| crystal | symmetry | case | method | remark | result | experiment |
|---|---|---|---|---|---|---|
| β-TaNO | - | at 15 GPa | PBEsol | - | calculated smallest direct gap 2.028 eV | TaNO (P21/c) at ambient pressure: smallest direct gap = 2.67 eV (powder, optical) |
| Mg$_2$Zn$_2$SSe$_3$ | No. 156 | - | GW (G0W0 from HSE06) | - | calculated smallest direct gap 3.567 eV | - |
| CdSe | P42/mnm | - | r2SCAN | - | calculated smallest direct gap 1.195 eV | CdSe (P63mc): band gap = 1.7 eV (300 K) |
| 8H-ZnS | No. 186 | started as P63mc | evGW@r²SCAN | - | calculated smallest direct gap 3.859 eV | band gap = 3.83 eV (8H) |
| BaHfN2O8 | P-3m1 | - | LDA | - | calculated smallest direct gap 3.064 eV | - |
| alpha-WO$_3$ | No. 130 | +1.5% uniaxial strain along [001], other dimensions held | HSE06 | - | calculated smallest direct gap 2.160 eV; median energy of the optical transitions 5.962 eV | unstrained WO3 (P21/c): smallest direct gap = 3.5 eV (direct optical gap, photoelectrochemical) |
| SnBa$_2$I$_6$ | No. 166 | - | HSE06 | - | calculated smallest direct gap 2.775 eV | - |
| BeMg$_5$SSe$_5$ | No. 146 | - | r2SCAN | - | calculated smallest direct gap 3.582 eV | - |
| Cd$_3$Mg$_2$S$_3$Se$_2$ | No. 44 | - | HSE12 | - | calculated smallest direct gap 2.685 eV | - |
| SrNa$_2$Se$_2$ | No. 164 | -1% biaxial strain in the (11-20) plane | HSE06 | - | calculated smallest direct gap 3.364 eV; energy relative to the unstrained cell 1.344 meV/atom; mean in-plane stress, positive in tension -0.662 GPa | - |
| Ag$_2$Ba$_2$O$_2$Se | No. 71 | - | r2SCAN | - | calculated smallest direct gap 0.527 eV | - |
| AlCs$_3$F$_6$ | No. 225 | - | HSE06 | - | calculated smallest direct gap 8.449 eV | - |
| CaSrF$_4$ | No. 123 | -3% biaxial strain in the (001) plane, other dimensions held | TASK | - | calculated smallest direct gap 10.48 eV | - |
| KrF$_3$ | No. 14 | - | HSE06+D3 | - | calculated smallest direct gap 4.769 eV | - |
| Bi$_2$Ge$_3$O$_9$ | No. 176 | - | HSE06+D3(BJ) | - | calculated smallest direct gap 4.461 eV | - |
| InTlK$_4$Cl$_6$ | No. 12 | +0.5% biaxial strain in the (010) plane | LDA | - | calculated smallest direct gap 3.349 eV | - |
| Zn$_6$CdTe$_7$ | No. 160 | - | N12-SX | - | calculated smallest direct gap 1.913 eV | - |
| Al$_6$Se$_5$S | No. 156 | at 0.5 GPa | HSE06+D3 | - | calculated smallest direct gap 3.147 eV; hole mass (harmonic mean over directions) 0.513 m_e | - |
| BaRhO6Br | P312 | - | B1WC | - | calculated smallest direct gap 2.000 eV | - |
| SiI$_3$F | No. 62 | at 4.5 GPa | HSE06+D3(BJ) | - | calculated smallest direct gap 3.727 eV | - |
| orthorhombic perovskite NbKO$_3$ | - | +3% shear strain between [001] and [100] | HSE06 | doubtful: the cells may differ in a second way, such as a distortion that only some of them made, so their differences needn't come from the stated change | calculated smallest direct gap 4.620 eV | - |
| In$_2$CaSiO$_6$ | No. 9 | at 6 GPa | optPBE-vdW | - | calculated smallest direct gap 2.487 eV | - |
| CaSn2S3 | P-3m1 | at 4.5 GPa | r²SCANh+SOC | - | calculated smallest direct gap 0.782 eV; median energy of the optical transitions 3.934 eV | - |
| chalcopyrite AlCuTe$_2$ | - | +0.8% uniaxial strain along [100] | HSE12s | - | calculated smallest direct gap 2.327 eV | unstrained AlCuTe2 (I-42d): band gap = 2.06 eV (approximate) |
| SrBi2O6 | P-31m | - | HSE06 | - | calculated smallest direct gap 2.851 eV | - |
| scheelite-type CaMoO4 | I41/a | - | rSCAN | - | calculated smallest direct gap 3.855 eV | band gap = 4.76 eV (single crystal, optical absorption edge) |
| SnCaCs$_2$O$_4$ | No. 10 | - | DD-RSH-CAM | - | calculated smallest direct gap 4.769 eV | - |
| HfAc$_2$N$_2$S$_2$ | No. 139 | - | r2SCAN | - | calculated smallest direct gap 1.440 eV | - |
| Al$_3$Ga$_2$P$_5$ | No. 160 | +3.6% uniaxial strain along [11-20], other dimensions held | r2SCAN | - | calculated smallest direct gap 2.008 eV | - |
| GaIn$_7$Se$_4$S$_4$ | No. 156 | -3% biaxial strain in the (0001) plane | TPSS | - | calculated smallest direct gap 1.240 eV | - |
| Sn2ZnCdTe4 | P3m1 | +2% biaxial strain in the (0001) plane | HSE06 | - | calculated smallest direct gap 0.720 eV | - |
| TiCd$_6$O$_8$ | No. 225 | at 2 GPa | HSE06 | - | calculated smallest direct gap 1.682 eV; hole mass (harmonic mean over directions) 0.834 m_e | - |